Task: estimate the DFT (PBEsol) result for monoclinic nickel diphosphide (+0.8% biaxial strain in the (100) plane).
Answer: distance from phosphorus to the furthest atom in its first coordination sphere 2.238 angstrom and strain perpendicular to the (100) plane -0.743 %

Q: What does DFT-LDA give for rock-salt aluminum arsenide?
A: The DOS near EF (about ±0.2 eV) is 0.389 states/eV per atom, the mean Fermi speed is 7.575 10⁵ m/s and the energy difference ΔE with respect to the zincblende phase is 211.8 meV/atom.

Task: estimate the DFT (PBE) result for HfZrPbBaO6 (space group No. 99).
Answer: theoretical band gap 3.13 eV

Q: What does DFT (PBE) give for Al3YO6 (space group No. 12) (+0.75% biaxial strain in the (001) plane)?
A: The distance from yttrium to the furthest atom in its first coordination sphere is 2.380 angstrom and the strain perpendicular to the (001) plane is -0.509 %.

Task: estimate the DFT (PBE) result for Zn4Cu4AsP3 (space group No. 215) (-3% biaxial strain in the (001) plane).
Answer: density 6.118 g/cm^3, mean nearest-neighbor separation 2.448 angstrom, minimum distance from Cu to its nearest neighbors 2.431 angstrom, distance from copper to the furthest atom in its first coordination sphere 3.075 angstrom and strain perpendicular to the (001) plane 3.819 %

Task: estimate the DFT (r2SCAN) result for GeSSe (space group No. 7) (remark: doubtful: it includes the strain energy of another functional's geometry).
Answer: ΔE vs. I212121 order 2.322 meV/atom

Q: What does DFT (PBEsol) give for TiTeO4 (space group No. 65)?
A: The density is 5.440 g/cm^3, the mean nearest-neighbor separation is 1.999 angstrom, the cell length a is 6.806 angstrom, the lattice parameter b is 6.819 angstrom, the cell parameter along the c axis is 3.151 angstrom and the ⟨d⟩ from the Ti site to its 6 NNs is 1.984 angstrom.

Task: estimate the DFT (PBE) result for PtZrPb3S7 (space group No. 107).
Answer: formation energy per atom -0.54 eV per atom

Task: estimate the GW (G₀W₀@PBE) result for InScN2 (space group No. 166).
Answer: theoretical band gap 2.66 eV

Task: estimate the DFT (PBEsol) result for cubic zirconium nitride.
Answer: cell volume per atom 11.9 Å³/atom
Experimentally, it has a volume of 11.99 Å³/atom (diffraction).

Task: estimate the DFT (PBEsol) result for Ga4TeSeS2 (space group No. 40).
Answer: theoretical band gap 0.00 eV

Q: What does DFT (PBE) give for ditungsten nitride (W2N) (space group No. 162) (on the lattice of Nb2N)?
A: The DOS near EF (about ±0.2 eV) is 0.581 states/eV per atom.

Q: What does SevenNet-l3i5 (machine-learned potential) give for Al3Cu3Ru2 (space group No. 187)?
A: The elastic stiffness coefficient c44 is 6.40 GPa.

Task: estimate the DFT (PBEsol) result for iron monoantimonide (FeSb) (space group No. 194) (spins alternating (0001) planes).
Answer: magnetic moment 0.00 μB/atom

Q: What does EAM (force field) give for MoW (space group No. 65) (-2.4% biaxial strain in the (001) plane)?
A: The E(ε) − E(0) is 31.05 meV/atom and the average in-plane stress (tensile positive) is -13.62 GPa.

Task: estimate the r2SCAN+D3(BJ)-ATM result for In4TeSe2S (space group No. 156) (P3m1 order with 12% unlike pairs) (remark: doubtful: it includes the strain energy of another functional's geometry).
Answer: formation energy per atom -0.61 eV per atom

Task: estimate the PET-MAD-S 1.6 (machine-learned potential) result for HgCdS2 (space group No. 156) (+2% uniaxial strain along [0001]).
Answer: lowest zone-centre optic mode frequency (negative when imaginary) 32.09 cm⁻¹

Q: What does SevenNet-0 (machine-learned potential) give for Ir2CoAl3 (space group C2/m)?
A: The incompressibility is 198 GPa.

Q: What does WC give for tausonite (strontium titanate)?
A: The electron band mass is 0.54 m_0.
Experiment gives SrTiO3 (Pm-3m) an electron mass of 1.8 mₑ (roughly, a density-of-states mass, at light doping, below 9 K, from the electronic specific heat, on Nb-doped single crystals).

Task: estimate the DFT (r2SCAN) result for SnPbSTe (space group No. 25) (+1% biaxial strain in the (001) plane) (remark: doubtful: the k-points may have missed a band edge, or a crossing of bands).
Answer: theoretical direct gap Eg,dir 0.378 eV

Q: What does B3LYP give for Sn3GeO4 (space group No. 8) (at 2 GPa)?
A: The theoretical band gap is 2.53 eV.

Q: What does vdW-DF-C09 give for palladium disulfide (PdS2) (space group No. 61) (-1.6% biaxial strain in the (001) plane)?
A: The cell volume per atom is 17.7 Å³/atom.
Measurements on unstrained PdS2 (Pbca) find a volume of 18.99 Å³/atom (diffraction).

Q: What does PET-OMat-S+D3(BJ) (machine-learned potential) give for InAlAsSb (space group P3m1) (-0.5% uniaxial strain along [11-20])?
A: The cell volume per atom is 28.5 Å³/atom.

Q: What does DFT (PBEsol) give for HfGePbO6 (space group No. 3)?
A: The ⟨d⟩ from the Hf site to its 4 NNs is 1.924 angstrom.

Q: What does DFT (PBEsol) give for HfO2 (space group P42/nmc)?
A: The cell volume per atom is 10.9 Å³/atom.
Experiment gives HfO2 (P21/c) a volume of 11.53 Å³/atom (diffraction).

Q: What does PBE+D3(BJ) give for HfTi4Se10 (space group P-3m1) (-2.4% biaxial strain in the (0001) plane)?
A: The DOS near EF (about ±0.4 eV) is 0.313 states/eV per atom, the E(ε) − E(0) is 11.08 meV/atom and the average in-plane stress (tensile positive) is -3.378 GPa.

Q: What does DFT (PBE) give for Cu (space group Im-3m)?
A: The cell volume per atom is 12.0 Å³/atom.
As measured, Cu (Fm-3m) has a volume of 11.49 Å³/atom (180 K, diffraction).

Task: estimate the MACE-MPA-0 (machine-learned potential) result for PdPtV6 (space group No. 123).
Answer: lowest zone-centre optic mode frequency (negative when imaginary) 104.4 cm⁻¹

Q: What does optB88-vdW give for a sheet of CdSe (remark: without LO-TO splitting)?
A: The highest optical phonon frequency at Γ is 198 cm⁻¹.

Task: estimate the PET-OMat-S+D3(BJ) (machine-learned potential) result for 4H-zinc sulfide (+1.5% biaxial strain in the (0001) plane).
Answer: E(ε) − E(0) 4.101 meV/atom and average in-plane stress (tensile positive) 2.234 GPa

Q: What does DFT (PBEsol) give for Ti2ScKO6 (space group No. 121) (remark: without LO-TO splitting)?
A: The highest optical phonon frequency at Γ is 792 cm⁻¹.

Q: What does PET-MAD-S 1.6 (machine-learned potential) give for Ga2InB3As2P4 (space group No. 1)?
A: The incompressibility is 96 GPa.